GeSi$_4$C$_5$ [R3m], at 1.5 gigapascals by r2SCAN (remark: doubtful) → density of states within about 0.2 eV of the Fermi level 0.158 states/eV per atom
BiTaCs$_2$S$_6$ [Fm$\bar{3}$m], at the lattice parameters of Cs$_2$TaNbS$_6$ by RPBE → density of states within about 0.2 eV of the Fermi level 0.844 states/eV per atom
Pt$_2$GeSi [Pmc2$_1$] by PBEsol → density of states within about 0.2 eV of the Fermi level 0.248 states/eV per atom
FeNi$_3$ [R$\bar{3}$m], under uniaxial strain of -1.2% in the [0001] direction by PBEsol → density of states within about 0.2 eV of the Fermi level 1.183 states/eV per atom, mean Fermi velocity 2.761 10⁵ m/s, spin polarisation near the Fermi level -68.22 %, largest spin moment on one atom 2.467 μB, energy relative to the unstrained cell 2.015 meV/atom, uniaxial stress, positive in tension -4.795 GPa [expt.: unstrained FeNi3 (Pm-3m): ordered moment 2.75 μB (for Fe, neutron diffraction)]